hybrid DFT (HSE06) run on VO(OH)2 in Imm2 finished: calculated lowest direct bandgap = 3.59 eV
hybrid DFT (HSE06) run on monoclinic O5PbTh2 in C2/m finished: calculated lowest direct bandgap = 4.16 eV
DFT (PBE) run on tetragonal thorium oxytelluride in P4/nmm finished: calculated lowest direct bandgap = 0.27 eV; vs expt.: optical gap 1.45 eV (at an unstated temperature, by optical absorption, on a single crystal)
r2SCAN+rVV10 run on monoclinic CdMgS2 in P21/c finished: calculated lowest direct bandgap = 1.76 eV
hybrid DFT (HSE06) run on rhombohedral Ba4Cl2S3 in R-3m finished: calculated lowest direct bandgap = 3.74 eV
hybrid DFT (HSE06) run on tetragonal KLuO4Ti in P4/nmm finished: calculated lowest direct bandgap = 3.77 eV, crystallographic density D_x = 5.74 g/cm^3, ΔE vs. competing phases = 12 meV atom⁻¹
r2SCAN+rVV10 run on Pb2MnTe2I2 in R-3m finished: calculated lowest direct bandgap = 1.43 eV
DFT (PBE) run on orthorhombic GdLaO6Sc2 in Pmc21 finished: calculated lowest direct bandgap = 3.26 eV
hybrid DFT (HSE06) run on Cs5S2Cl in P21/c finished: calculated lowest direct bandgap = 3.05 eV
DFT (r2SCAN) run on SnGeO3 in R-3 finished: calculated lowest direct bandgap = 3.47 eV
hybrid DFT (HSE06) run on cubic double perovskite Br6Cs2InSb finished: calculated lowest direct bandgap = 0.46 eV
DFT (r2SCAN) run on tetragonal BeLi6N4Si in I-4 finished: calculated lowest direct bandgap = 3.91 eV
HSE06+D3 run on Ba3Lu2O5Cl2 in I4/mmm finished: calculated lowest direct bandgap = 5.11 eV, crystallographic density D_x = 6.68 g/cm^3, ΔE vs. competing phases = -9 meV atom⁻¹
hybrid DFT (HSE06) run on Li4NbS2Cl3 in P63/mmc finished: calculated lowest direct bandgap = 1.64 eV
hybrid DFT (HSE06) run on monoclinic Al2BeO6Ti in P21 finished: calculated lowest direct bandgap = 4.84 eV
hybrid DFT (HSE06) run on C4Cl6 in C2 finished: calculated lowest direct bandgap = 4.59 eV
hybrid DFT (HSE06) run on Lu2TiO5 in Pnma finished: calculated lowest direct bandgap = 5.35 eV, crystallographic density D_x = 7.72 g/cm^3, ΔE vs. competing phases = -9 meV atom⁻¹
r2SCAN+rVV10 run on triclinic LiLu5Se8 in P-1 finished: calculated lowest direct bandgap = 1.79 eV
hybrid DFT (HSE06) run on ideal β-cristobalite beryllium fluoride finished: calculated lowest direct bandgap = 9.92 eV
hybrid DFT (HSE06) run on tetragonal CrF6Ni in I4/m finished: calculated lowest direct bandgap = 3.07 eV, crystallographic density D_x = 3.49 g/cm^3
hybrid DFT (HSE06) run on rhombohedral CdO3Po in R3c finished: calculated lowest direct bandgap = 3.77 eV
hybrid DFT (HSE06) run on cubic Br3Cs4I in Im-3m finished: calculated lowest direct bandgap = 5.33 eV
hybrid DFT (HSE06) run on orthorhombic fluorosilane in Cmc21 finished: calculated lowest direct bandgap = 7.39 eV
DFT (r2SCAN) run on LiHgAs in P63mc finished: calculated lowest direct bandgap = 0.06 eV